orthorhombic CdAlGeAs3 (P2221) by r2SCAN+rVV10 → volume per atom 24.1 Å³/atom
hexagonal Mn3Ru3Sn2 (P-6m2) by r²SCAN → volume per atom 15.6 Å³/atom
SnGeC (P-3m1) by r²SCAN → volume per atom 22.4 Å³/atom
Al2SiO5 (C2/c) by r²SCAN → volume per atom 8.4 Å³/atom [measured: Al2SiO5 (P-1): volume 9.13 Å³/atom (diffraction)]
orthorhombic Nb10V14GaSn7H2 (Cmmm) by GGA-PBEsol → volume per atom 15.3 Å³/atom
hexagonal Mn4BiAs2 (P63/mmc) by r²SCAN → volume per atom 20.1 Å³/atom
BiAuSc2O6 (Cm) by r2SCAN+rVV10 → volume per atom 12.5 Å³/atom
double perovskite Sr2CrOsO6 (R-3) by r2SCAN+U → volume per atom 11.9 Å³/atom